Calculated properties

Within PBEsol, FrLiHgTe$_2$ in I-4m2, No. 119 (remark: doubtful) is found to have a mean electronic relative permittivity of 8.381 and a long-wavelength refractive index (mean over directions) of 2.895.

Within PBEsol, V4CoNi3Si4 in Pmm2 (at 6 GPa) is found to have a theoretical band gap of 0.0 eV.

HI$_3$ in P2$_1$/m, No. 11 (at 3 GPa) was studied in HSE06+D3, where its theoretical smallest direct gap equals 1.169 eV.

SrPdSn$_3$ in I4mm, No. 107 was studied in PBEsol, where its formation energy equals -0.6 eV per atom.

IrGe in Pnma, No. 62 was studied in HSE06, where its theoretical band gap equals 0.0 eV. In experiments on IrGe (Pnma), the band gap is 0 eV (a metal, no gap).

C$_4$H$_3$F$_2$N in Pbca, No. 61 (at 3 GPa) was studied in evGW0@PBEsol, where its theoretical smallest direct gap equals 5.741 eV.

Within PET-OMAD-S (machine-learned potential), Y$_2$H$_2$BrI$_3$ in P-3m1, No. 164 (P-3m1 order with 20% unlike pairs) (remark: doubtful: it includes the strain energy of another functional's geometry) is found to have a formation energy of -1.5 eV per atom.

β-cristobalite-type germanium dioxide in I-42d, No. 122 was studied in PET-MAD-S 1.6 (machine-learned potential), where its elastic constant C44 equals 22.12 GPa, its Poisson's ratio (Hill average) equals 0.212, its longitudinal speed of sound in a polycrystal equals 3.902 km/s, its transverse speed of sound in a polycrystal equals 2.359 km/s and its elastic Debye temperature equals 308.4 K. As measured, GeO2 (amorphous) has a Poisson's ratio of 0.21, a longitudinal speed of sound of 3.61 km/s (290 K), a transverse speed of sound of 2.21 km/s (290 K) and a Debye temperature of 307 K (from elastic constants, sound velocities).